Calculated properties

Within r2SCAN meta-GGA, orthorhombic KSrCd4 (space group Imm2) is found to have a cell volume per atom of 29.8 Å³ per atom. Within DFT (PBE), AgInS2 (space group F-43m) is found to have a cell volume per atom of 64.4 Å³ per atom. Experimentally, AgInS2 (R-3m) has a volume of 19.76 Å³/atom (diffraction). orthorhombic Tb6OsIr (space group Pmc2_1) was studied in r2SCAN meta-GGA, where its cell volume per atom equals 26.8 Å³ per atom. Within DFT (PBE), LiLa2IrO6 (space group P21/c) is found to have a cell volume per atom of 12.7 Å³ per atom. Experiment gives it a volume of 12.29 Å³/atom (diffraction). Within r2SCAN meta-GGA, cubic LiY2Tl (space group Fm-3m) is found to have a cell volume per atom of 26.0 Å³ per atom. cubic lutetium monoxide (space group Fm-3m) was studied in HSE06 hybrid DFT, where its cell volume per atom equals 13.0 Å³ per atom. monoclinic Pd5Br2Cl8 (space group C2/m) was studied in r2SCAN+rVV10, where its cell volume per atom equals 22.6 Å³ per atom. orthorhombic tellurium (space group F222) was studied in DFT (PBE), where its cell volume per atom equals 33.2 Å³ per atom. Experimentally, Te (P3121) has a volume of 33.99 Å³/atom (diffraction). Within r2SCAN meta-GGA, monoclinic MgHf2O5 (space group Cc) (spin-paired calculation) is found to have a cell volume per atom of 11.5 Å³ per atom. orthorhombic CsTaS3 (space group P2_12_12_1) was studied in DFT (PBEsol), where its cell volume per atom equals 27.2 Å³ per atom. Within r2SCAN meta-GGA, monoclinic Li6NiN3 (space group P2) is found to have a cell volume per atom of 11.6 Å³ per atom. Within r2SCAN meta-GGA, trigonal GdAl2Ge2 (space group P-3m1) is found to have a cell volume per atom of 21.0 Å³ per atom.